Calculated properties

Within DFT (PBEsol), ScInGa$_{2}$N$_{4}$ (R$\bar{3}$m) is found to have a volume of 10.6 Å³ per atom.
MoIr$_{2}$Al (P4/mmm) was studied in AM05, where its volume equals 13.9 Å³ per atom.
RuCuZn$_{2}$ (Fm$\bar{3}$m) was studied in PET-MAD-S 1.6 (machine-learned potential), where its volume equals 12.8 Å³ per atom.
Mg$_{3}$Te$_{2}$S (Cc) was studied in DFT (PBEsol), where its volume equals 29.3 Å³ per atom.
Within DFT (r2SCAN), ordered AlP$_{0.5}$As$_{0.5}$ (P$\bar{4}$m2) (-2% biaxial strain in the (110) plane) is found to have a volume of 21.2 Å³ per atom.
PtPd$_{2}$ (P$\bar{3}$m1) (+2% biaxial strain in the (0001) plane) was studied in EAM (force field), where its volume equals 15.0 Å³ per atom.
ordered GaP$_{0.6}$Sb$_{0.4}$ (R3m) (+1.6% uniaxial strain along [11-20]) was studied in DFT (r2SCAN), where its volume equals 23.7 Å³ per atom.
Within DFT (PBEsol), L12 ZrPt3 (Pm-3m) (-0.75% biaxial strain in the (001) plane) is found to have a volume of 15.8 Å³ per atom. Experiment gives unstrained ZrPt3 (Pm-3m) a volume of 15.88 Å³/atom (diffraction).